Simulation summary

We ran PBE on Sr₃Hf₃Al₂C₂ (P-4m2) (at the lattice parameters of Ba₃Hf₃Al₂C₂) and found that its mean density of states in a window of roughly ±0.2 eV centred on EF is 0.481 states/eV per atom.
When ordered Sn₀.₂₅Ge₀.₆₂₅Si₀.₁₂₅ (I-42m) (-1% biaxial strain parallel to (001)) is calculated with PBEsol, the strain energy Es is 1.857 meV atom⁻¹ and the half-trace of the in-plane stress tensor (compression negative) is -1.123 GPa.
When h-BN (P63/mmc) (+1.5% biaxial strain in the (0001) plane) is calculated with rev-vdW-DF2 (remark: doubtful), the mh* (harmonic average over directions) is 1.181 m_0.
When cubic strontium stannate (Pm-3m) is calculated with PBEsol, the static dielectric constant κ is 78.5. Experiment gives SrSnO3 (perovskite, Pnma) a static permittivity of 18 (ceramic, 293 K, at 1 MHz).
When Ga3AlP3As (R3m) is calculated with PBE, the volume is 21.7 Å³/atom.
We ran SCAN on CaZn₂P₂ (P-3m1) (-2% biaxial strain parallel to (0001)) and found that its volume is 18.3 Å³/atom. As measured, unstrained CaZn2P2 (P-3m1) has a volume of 19.31 Å³/atom (diffraction).
When HFeO₂ (P-1) (external pressure of 4 GPa) is calculated with PBEsol+U, the largest local magnetic moment (spin contribution) is 4.201 μB. When HFeO2 (α (goethite), Pnma) at ambient pressure is measured, the ordered moment is 4 μB (for Fe).
We ran GLLB-SC on InNbC₂ (P6₃mc) (-4.5% biaxial strain parallel to (0001)) and found that its calculated smallest direct gap is 1.711 eV.
When Ga₂AlPAs₂ (P3m1) (-0.75% biaxial strain parallel to (11-20)) is calculated with r2SCAN, the frequency of the lowest Γ-point optical mode (negative values denote imaginary frequencies) is 59.81 cm-1, the average electronic part of the relative permittivity is 9.664 and the orientationally averaged refractive index in the long-wavelength limit is 3.109.
When magnesium phosphide (Pn-3m) is calculated with r²SCAN+D3(BJ), the volume is 21.1 Å³/atom. Experiment gives it a volume of 20.75 Å³/atom (diffraction).
We ran PBE on SrPbTi₂O₆ (P4/mmm) and found that its unit-cell parameter a is 3.950 Å, its lattice parameter c is 7.908 Å, its mass density is 6.547 g/cc, its average nearest-neighbor distance is 2.134 Å, its smallest first-neighbour distance of titanium is 1.962 Å and its longest center-to-vertex distance in the Ti coordination polyhedron is 1.992 Å.
When Li₂AlGa₂As (P3m1) is calculated with PET-OMAD-S (machine-learned potential), the bulk modulus is 52 GPa.
We ran PBEsol on Ca₃CS (Pm-3m) (remark: without LO-TO splitting) and found that its highest-frequency Γ mode without LO–TO splitting is 406 cm-1.
When HfWO₅ (Pmc2₁) (at the lattice parameters of TiWO₅) is calculated with LDA, the calculated smallest direct gap is 0.887 eV.
We ran r2SCAN on NaCaBO3 (C2/c) (remark: doubtful) and found that its mh* (harmonic average over directions) is 1.893 m_0.
We ran PBEsol on barium copper sulfur fluoride (P4/nmm) and found that its mass density is 5.735 g/cc, its average nearest-neighbor distance is 2.490 Å, its unit-cell parameter a is 4.037 Å, its lattice parameter c is 8.952 Å and its average distance from the S site to its 4 nearest neighbors is 2.396 Å. When BaCuSF (P4/nmm) is measured, a = 4.123, c = 9.033 Å.
When Ga₅AlP₆ (Cm) is calculated with PBE+D3, the volume is 20.9 Å³/atom.
We ran WC on Ga₂NP (P3m1) (+1% biaxial strain parallel to (0001)) and found that its mean density of states in a window of roughly ±0.2 eV centred on EF is 0.086 states/eV per atom.
When Ag₂MnC₂O₆ (P2₁/c) is calculated with PBE+U, the unit-cell parameter a is 5.863 Å, the lattice parameter b is 7.567 Å, the lattice parameter c is 8.646 Å and the β (conventional cell) is 106.8 °.
We ran WC on NiTa₂ (Fm-3m) (uniaxial strain ε = -1.6% along [001]) and found that its mean density of states in a window of roughly ±0.2 eV centred on EF is 1.206 states/eV per atom.
We ran MACE-MPA-0 (machine-learned potential) on Fe13Mn3 (P4/mmm) (-0.75% biaxial strain in the (001) plane) and found that its volume is 11.4 Å³/atom.
We ran PET-OMat-S+D3(BJ) (machine-learned potential) on HgPbTe2 (P-4m2) (remark: without LO-TO splitting) and found that its highest-frequency Γ mode without LO–TO splitting is 121 cm-1.
When HfTaSi2 (Cmmm) is calculated with PBEsol, the mean Fermi speed is 5.251 10⁵ m/s.
We ran SevenNet-0 (machine-learned potential) on HfTi2Nb3N6 (C2/m) (+1% uniaxial strain along [001]) and found that its strain energy Es is 0.640 meV atom⁻¹ and its uniaxial tensile stress (negative in compression) is 1.944 GPa.